First-principles data

Within PBE, AuIn2 (Fm-3m) (-2% uniaxial strain along [110]) is found to have a DOS within ~0.2 eV of E_F of 0.348 states/eV per atom, a mean magnitude of the group velocity on the Fermi surface of 11.30 10⁵ m/s, an energy difference ΔE with respect to the unstrained lattice of 1.502 meV/atom and an applied uniaxial stress (σ > 0 for tension) of -1.023 GPa.

Ni3CdN (Pm-3m) (+3% biaxial strain in the (001) plane) was studied in AM05, where its volume equals 11.3 Å^3/atom. Experimentally, unstrained Ni3CdN (Pm-3m) has a volume of 11.40 Å³/atom (diffraction).